Crystal  Symmetry  Case  experiment  Method  Calculated direct band gap [eV]
wurtzite LiI  -  sheared by +1.5% between the [11-20] and [0001] axes  LiI (P63mc): optical gap 6.12 eV (film, exciton spectrum)  BLYP  4.335
trigonal CaAl2C2  P-3m1, trigonal  -  -  HSE06@PBE  2.860
cubic BN  F-43m, cubic  -  BN (hexagonal (layered), P63/mmc): smallest direct gap 6.42 eV (film, 300 K, photocurrent excitation spectroscopy)  GLLB-SC  11.36
tetragonal ordered Sn0.5Si0.5O2  I-4, tetragonal  ε_[001] = -1.2%, uniaxial  -  GGA-PBEsol  3.517
wurtzite BP  P6_3mc, hexagonal  -  BP (F-43m): smallest direct gap 4.25 eV (film, photo- and electroreflectance)  B3LYP  4.253
NaCl-type CaSe  -  external pressure of 6 GPa  CaSe (NaCl type, Fm-3m) at ambient pressure: smallest direct gap 4.9 eV (single crystal, 2 K, direct gap at X point)  optB88-vdW  2.828
rock-salt SrS  Fm-3m  at 3 GPa  SrS (NaCl type, Fm-3m) at ambient pressure: smallest direct gap 4.83 eV (single crystal, 2 K, direct gap at X point)  HSE06@PBE  3.881
ZnTe  -  (001) in-plane biaxial strain of -1.2%  unstrained ZnTe (sphalerite, F-43m): band gap 2.25 eV (at Γ)  revPBE+D3(BJ)  1.439
rhombohedral ordered Sc0.5In0.5N  R3m, rhombohedral  ε_[11-20] = +2.25%, uniaxial  -  GGA-PBE  1.178
tetragonal AlB2N2P  I-4m2, tetragonal  under uniaxial strain of -3.6% in the [100] direction, other dimensions fixed  -  HSE06@PBE  1.678
cubic BAs  -  (001) in-plane biaxial strain of -2.4%  unstrained BAs (F-43m): smallest direct gap 4.12 eV (298 K, ellipsometry)  GW (G₀W₀@PBE)  3.962
hexagonal Li3P  -  -  -  PBE+D3(BJ)  2.183
zinc-blende InP  F-43m  +2% uniaxial strain along [111]  unstrained InP (F-43m): band gap 1.35 eV (300 K)  GW (G₀W₀@PBE)  1.048
HgZnSeTe  R3m  -  -  HSE  0.285
CdTe  -  ε_[111] = -2%, uniaxial  unstrained CdTe (β, F-43m): band gap 1.44 eV (300 K)  PBE0  2.072
2H-SiC  P6_3mc, hexagonal  sheared by +2.25% between the [0001] and [11-20] axes  unstrained SiC (cubic, F-43m): smallest direct gap 6.0 eV (300 K)  GGA-PBE  3.943
ScGaN2  P-4m2  -  -  HSEsol  4.030
tetragonal Sr2ZnN2  I4/mmm, tetragonal  external pressure of 10 GPa  -  HSE06@PBE  1.872
tetragonal ordered Ge0.75Si0.25  P-4m2, tetragonal  -  -  GW (G₀W₀@PBE)  1.006
beta-cristobalite SiO2  I-42d, tetragonal  under uniaxial strain of +2% in the [001] direction, other dimensions fixed  unstrained SiO2 (P42/mnm): optical gap 8.75 eV (single crystal, 290 K, optical absorption threshold)  GGA-PBE  6.553
ScAlN2  P4/nmm  -  -  SCAN  0.627
tetragonal ordered In0.5Ga0.5As  P-4m2, tetragonal  constrained to the InGaP2 lattice  In0.5Ga0.5As (alloy, F-43m): band gap 0.72 eV (polycrystal, 300 K, direct, n = 5e16 to 2.5e18 cm-3, photoconductivity)  HSE03  1.277
tetragonal B2NP  I-42d, tetragonal  (110) in-plane biaxial strain of +1.5%  -  GGA-PBEsol  2.164
delafossite CuInO2  R-3m, rhombohedral  -  -  r²SCAN  1.168